DFT results

hybrid DFT (HSE06) predicts that the (11-20) surface of GaAl3As3Bi (R3m) (10.3 Å film) has a calculated bandgap energy of 0.90 eV. DFT-PBE predicts that a CaZrNP(11-20) slab (R3m) (7.1 Å film) has an avg. NN distance r_NN of 2.251 Å, a separation of the film's two opposite outermost atomic planes of 6.454 Å and a shortest interatomic distance of 2.015 Å. MACE-MPA-0+D3(BJ) (machine-learned potential) gives In3Ga2P2As3 (R3m) a Voigt–Reuss–Hill shear modulus of 25.71 GPa, an isotropic Young's modulus in the Voigt–Reuss–Hill (VRH) scheme of 67.89 GPa, an elastic constant C11 of 104.0 GPa, an elastic constant C12 of 44.52 GPa, an elastic constant C13 of 37.44 GPa and an elastic constant C33 of 119.8 GPa. HSE06@PBE gives an indium(III) oxide(0 0 1) slab (C2/c) (5.3 Å film) a calculated E_g^dir of 3.092 eV. When bulk In2O3 (Ia-3) is measured, the band gap is 2.7 eV. PET-OMAD-S (machine-learned potential) predicts that TiSn3S4Te3Se (Cm) has a K_0 of 32 GPa. DFT (r2SCAN) predicts that hafnium nitride (P63/mmc) has a near-Fermi-level density of states (DOS, window half-width ≈ 0.2 eV) of 0.244 states/eV per atom and a mean Fermi velocity ⟨v_F⟩ of 6.865 10⁵ m/s. DFT (LDA) predicts that WSeTe (P63mc) has a calculated bandgap energy of 0.78 eV. PBE+D3(BJ) gives VSn2PtS8 (P2) (remark: doubtful: the cell's symmetry or starting geometry may have kept it from a lower structure) a formation energy of -0.55 eV per atom. r2SCAN+D3(BJ) predicts that Al2B2P3N (Fmm2) has a formation energy of -0.40 eV per atom. DFT-PBEsol gives Nb substituting for Ti in TiNiSi2 (P4/mmm) (1 in 8) a substitutional energy of 0.62 eV. PBE+D3(BJ) predicts that a sheet of HfSn3S4Se4 (Pm) (1 layer) has a calculated E_g^dir of 0.868 eV. DFT-PBEsol gives a neutral Ca vacancy in CaCN2 (C2/m) (under -0.5% of biaxial strain in the (0001) plane, 32-atom cell, from the pure elements) a defect formation enthalpy ΔH_f of 8.10 eV. DFT-PBE predicts that a neutral Cd vacancy in ScCdInO4 (R3m) (49-atom cell) has a calculated widest DOS gap near the Fermi level E_F of 1.292 eV and a calculated energy of the lowest unoccupied state relative to the highest occupied state of 0.015 eV. DFT (r2SCAN) gives a Sb_Si center in Sn3SiGe4 (P-43m) (1 in 4) (remark: doubtful: it includes the strain energy of another functional's geometry) a substitutional energy of 0.52 eV. hybrid DFT (HSE06) predicts that a CuPt-ordered InAlP2(11-20) slab (16.2 Å film) has a calculated E_g^dir of 2.293 eV. Experiment gives In0.5Al0.5P (zincblende random alloy, F-43m) a smallest direct gap of 2.6 eV (film, low-temperature optical absorption). SCAN gives a sheet of PbSnO2 (P4/nmm) (4 layers) an ionization potential (IP) of 4.96 eV. DFT (r2SCAN) gives high quartz (silica) a formation energy of -3.01 eV per atom. Measurements on SiO2 (α-tridymite) find a formation enthalpy of -909.06 kJ/mol (298 K). DFT-PBEsol predicts that a MgZn3O4(0 1 0) slab (Amm2) (7.8 Å film) (remark: doubtful: the cell's symmetry or starting geometry may have kept it from a lower structure) has a γ_surf of 2.80 J m-2. PBE+D3(BJ) gives a Li_i^× center in GeSi2N4 (Cc) (28-atom cell, from the pure elements) (remark: doubtful: it includes the strain energy of another functional's geometry) a defect formation enthalpy ΔH_f of 3.46 eV. r2SCAN+D3(BJ)-ATM predicts that pyrite iridium oxide has a formation energy of -0.88 eV per atom. As measured, IrO2 (tetragonal, P42/mnm) has a formation enthalpy of -0.836 eV/atom. PBE+D4 gives a Cl_S center (site 2 of 3) in Ga4SeS3 (P3m1) (1 in 12) (remark: doubtful: the moment doesn't fit the electron count, so bands are partly filled on this k-mesh) a total spin moment m_s of the cell of 0.667 Bohr magnetons and a largest local spin magnetic moment μ_spin of 0.176 Bohr magnetons. DFT-PBEsol predicts that W substituting for V in Hf2VTiSi4 (Pm) (1 in 4) has a lattice parameter along the a axis of 5.050 Å, a lattice constant b of 3.692 Å, a c-axis length of 6.573 Å, a mean dopant-site bond length (CN = 7) of 2.651 Å and a ΔV_atom/V_atom of 0.158 %. PBE+D3(BJ) predicts that a gallium-I(0 1 0) slab (3.9 Å film) (remark: doubtful: it includes the strain energy of another functional's geometry) has a γ_surf of 0.79 J m-2. Experiment gives Ga (Cmce) a mean surface energy of 0.77 J/m² (293 K). DFT-PBEsol gives a Hf2CN(11-20) slab (R-3m) (6.4 Å film) a γ_surf of 3.49 J m-2.